Within HSE06, Ag1 Cu1 S1 Si1 Te3 Zn1 (space group P1, #1) ((001) in-plane biaxial strain of -1.6%) (remark: without LO-TO splitting) is found to have a top optical phonon of 451 cm-1.

Ba2Ag6AlGa3 (space group P-6m2) was studied in PBEsol, where its density equals 7.569 g/cm³, its mean distance to the nearest neighbour equals 2.820 Å, its lattice constant a equals 5.897 Å, its lattice constant c equals 8.435 Å and its mean distance from the Ba site to its 18 nearest neighbours equals 3.552 Å.

KF (space group Fm-3m) was studied in PBEsol+D3(BJ), where its volume equals 18 Å³/atom. As measured, it has a volume of 19.11 Å³/atom (diffraction).

Within PBEsol, BaAgAl3 (space group I4mm) is found to have a computed band gap of 0.0 eV.

Cd1 Se3 Te1 Zn3 (space group P3m1, #156) was studied in PBEsol, where its volume equals 25 Å³/atom.

tetragonal AgGaS₂ (uniaxial strain ∥ [001]: -1.5%) was studied in HSE06, where its computed smallest direct gap equals 2.256 eV, its energy relative to the unstrained cell equals 0.521 meV/atom and its uniaxial stress, positive in tension equals -0.506 GPa. In the lab, unstrained AgGaS2 (chalcopyrite, I-42d) shows a band gap of 2.7 eV (298 K).

Within rev-vdW-DF2, Al2 Br1 I1 S2 (space group Cm, #8) (strained +1.2% in shear between [010] and [100]) is found to have a lowest optical phonon at the zone centre (negative if imaginary) of 36.67 cm⁻¹.

Within PBEsol, Mg6 O8 Pb1 (space group Fm3̄m, #225) (remark: without LO-TO splitting) is found to have a top optical phonon of 575 cm-1.

Lu6 S12 Te1 (space group R3̄, #148) was studied in SOGGA (remark: doubtful), where its density of states within about 0.4 eV of the Fermi level equals 0.268 states/eV per atom.

Ag1 In1 Sc2 (space group Pmmm, #47) was studied in HSE12s, where its computed band gap equals 0.0 eV.

La1 O6 Sr1 Ti2 (space group I4̄2m, #121) was studied in HSE06 (remark: doubtful: it includes the strain energy of another functional's geometry), where its energy of formation equals -3.3 eV/atom.

Within r2SCAN, MoZn7 (space group Fm-3m) is found to have an electron-phonon coupling constant λ of 0.279 and an electrons' mean free path at 300 K of 10.66 nm.

Within PET-OMat-S+D3(BJ) (machine-learned potential), Al1 Ga1 In3 P5 (space group Cm, #8) is found to have a lowest optical phonon at the zone centre (negative if imaginary) of 56.63 cm⁻¹.

Within r2SCAN, MoGaSb (space group I4mm) (on the lattice of MoAlSb) is found to have a density of states within about 0.2 eV of the Fermi level of 0.122 states/eV per atom, a Drude plasma energy (mean over directions) of 1.577 eV, a Drude plasma energy (in the basal plane) of 1.479 eV, a Drude plasma energy (along c) of 1.756 eV, a resistivity times mean free path, ρλ (mean over directions) of 82.15 10⁻¹⁶ Ω m² and a resistivity times mean free path, ρλ (in the basal plane) of 90.66 10⁻¹⁶ Ω m².

Within HSE06, Ge2 P3 Sb1 Zn2 (space group C2, #5) (uniaxially strained by -3.6% along [010], zero transverse strain) is found to have a lowest optical phonon at the zone centre (negative if imaginary) of 78.34 cm⁻¹.

Cu1 Hf1 Pd2 (space group I4/mmm, #139) was studied in PET-OMat-S (machine-learned potential), where its energy of formation equals -0.7 eV/atom.

Bi1 Ca3 N1 (space group P6₃/mmc, #194) was studied in r2SCAN50, where its volume equals 25 Å³/atom. Experiment gives Bi1 Ca3 N1 (Pm-3m) a volume of 23.36 Å³/atom (diffraction).

YScIn2N4 (space group P2/m) was studied in r2SCAN (remark: doubtful), where its hole mass (harmonic mean over directions) equals 0.440 m_e.

Au2 Rh1 Zr1 (space group P4/mmm, #123) was studied in LDA, where its energy of formation equals -0.5 eV/atom.

Within MACE-MPA-0 (machine-learned potential), La1 O6 Sb1 Sn1 (space group P312, #149) is found to have a lowest optical phonon at the zone centre (negative if imaginary) of 113.3 cm⁻¹.

Within HSE06, Ba1 Ga1 Sr2 (space group P4/mmm, #123) (remark: without LO-TO splitting) is found to have a top optical phonon of 111 cm-1.

Br6 Cl1 Cs1 (space group R3̄m, #166) was studied in PBEsol, where its lowest optical phonon at the zone centre (negative if imaginary) equals -100.1 cm⁻¹, its mean electronic relative permittivity equals 5.037 and its long-wavelength refractive index (mean over directions) equals 2.244.

Cd2 O1 Te1 (space group P3m1, #156) (under 1 GPa) was studied in PBEsol (remark: without LO-TO splitting), where its top optical phonon equals 416 cm-1.

Within PBEsol, Al1 In1 S2 (space group Cc, #9) is found to have a long-wavelength refractive index (mean over directions) of 2.981.

C3 Ta5 Ti1 (space group R3, #146) was studied in PBEsol, where its volume equals 13 Å³/atom.

As2 Bi1 Sb1 (space group R3m, #160) was studied in HSE06+D3(BJ), where its bulk modulus equals 40 GPa.

Within PET-OMat-S (machine-learned potential), VPtGe (space group P21/m) is found to have a shear modulus (Hill average) of 57.48 GPa, a Young's modulus (Hill average) of 154.9 GPa, a Poisson's ratio (Hill average) of 0.347, a longitudinal speed of sound in a polycrystal of 4.545 km/s, a transverse speed of sound in a polycrystal of 2.198 km/s and an elastic Debye temperature of 299.4 K.

Within HSE06, Mo1 Ta1 W2 (space group P2/m, #10) is found to have a density of states within about 0.2 eV of the Fermi level of 0.308 states/eV per atom and a mean Fermi velocity of 7.856 10⁵ m/s.

Within MACE-MPA-0 (machine-learned potential), Ca3 N1 P1 (space group P6₃/mmc, #194) is found to have a volume of 22 Å³/atom. Experiment gives Ca3 N1 P1 (Pm-3m) a volume of 21.16 Å³/atom (diffraction).

Within PBEsol, CaZnAl2 (space group R-3m) is found to have a density of states within about 0.2 eV of the Fermi level of 0.417 states/eV per atom, a mean Fermi velocity of 6.585 10⁵ m/s, a shear modulus (Hill average) of 31.37 GPa, a Young's modulus (Hill average) of 77.58 GPa, an elastic constant C11 of 117.2 GPa and an elastic constant C12 of 28.71 GPa.

Within PBEsol, MgPbP2O8 (space group C2/m) is found to have a transverse speed of sound in a polycrystal of 3.231 km/s and an elastic Debye temperature of 464.8 K.

Within PBEsol, Au2 Co4 Mg1 Mn1 N2 (space group I4/mmm, #139) is found to have a lowest optical phonon at the zone centre (negative if imaginary) of 67.29 cm⁻¹.